First-principles data

Within r2SCAN+D3(BJ)-ATM, dilithium oxide in P42/mnm (-3.6% biaxial strain parallel to (110)) (remark: without LO-TO splitting) is found to have a highest zone-center phonon frequency of 796 cm-1. In experiments on unstrained Li2O (antifluorite, Fm-3m), the highest zone-centre phonon is 520 cm⁻¹ (powder, Raman spectroscopy).